Calculated properties

1. cubic Rb2SnBr6: PBE0 calculated band gap 3.25 eV
2. BiTeCl in P63mc: r2SCAN0 calculated band gap 2.70 eV [experimental value: band gap = 0.77 eV (an absorption edge that doping may raise slightly, at 5 K, by infrared transmission, on thin flakes)]
3. B4C in Cm, r2SCAN-optimized structure: HISS calculated band gap 4.21 eV [experimental value: B4C (R-3m): band gap = 2.09 eV (optical measurements)]
4. BaSnS2 in P21/c: HSE06 calculated band gap 2.23 eV [experimental value: band gap = 2.4 eV (monoclinic)]
5. α-BiTaO4, r2SCAN-optimized structure: CAM-B3LYP calculated band gap 7.47 eV [experimental value: BiTaO4 (phase not stated): band gap = 2.6 eV]
6. chalcopyrite ZnSiAs2: HSE06 calculated band gap 1.78 eV [experimental value: band gap = 1.7 eV (chalcopyrite, 300 K, direct)]
7. K3SmGa3B12S12I in P6322, on the r2SCAN structure: B3LYP (remark: 4f levels left out) calculated band gap 3.90 eV [experimental value: optical gap = 2.35 eV (diffuse reflectance)]
8. red lead (Pb3O4), r2SCAN-optimized structure: r2SCANh calculated band gap 2.10 eV [experimental value: band gap = 2.14 eV (red lead)]